Calculated properties

crystal & symmetry & theory & remark & result & measured \\
\hline
rock-salt NbC & Fm$\bar{3}$m & r2SCAN & - & ν (polycrystalline) 0.220; single-crystal elastic constant C11 678 GPa; single-crystal elastic constant C33 678 GPa & Poisson's ratio 0.22 (cubic, 293 K), C11 620 GPa (rock salt, single crystal) \\
stannite-type Cu$_{2}$CoSnS$_{4}$ & - & PBE+U & - & mean atomic volume 20.1 Å³/atom & volume 19.63 Å³/atom (diffraction) \\
Cs2AgBiBr6 & Fm-3m & HSE06 & - & mean atomic volume 37.2 Å³/atom & - \\
scheelite CaWO$_{4}$ & - & HSE06 & the highest polar mode's & zone-center TO phonon frequency 805 cm⁻¹ & - \\